Calculated properties

Compound, Space group, System, Theory, Remark, Result, experimental value
ordered Zr0.5Ti0.5O2, -, "(100)-oriented film, approximately 10 Å thick, with S on the outermost O sites", PBEsol, -, theoretical band gap 2.35 eV, -
Si-I (110) surface, -, "d_slab = 7.7 Å, hydrogen termination", optB88-vdW, -, valence band maximum below the vacuum level 5.02 eV, -
ReTe2 (001) surface, Pa-3, 6.5 Å slab, PBEsol, -, work function Φ 4.02 eV, -
Ge5SSe2Te2 (010) surface, Cm, 4.0 Å slab, HSE06, -, theoretical lowest direct bandgap 1.569 eV, -
MoTaS3Se, P3m1, "I replacing Se, 1 out of 4", PBE+D3(BJ), doubtful, c lattice constant 12.12 Å, -
ordered AlAs0.25P0.75, P-43m, -, HSE06, -, theoretical band gap 2.09 eV, -
KNaSe, F-43m, "(110) surface, 12.9 Å film", PBE, -, valence band maximum below the vacuum level 3.96 eV, -
Cd2ZnSe3 (100) surface, I-4m2, 6.4 Å slab, HSE06@PBE, -, theoretical lowest direct bandgap 2.291 eV, "bulk Cd2ZnSe3 (alloy, P63mc): band gap 1.99 eV (295 K, photoluminescence)"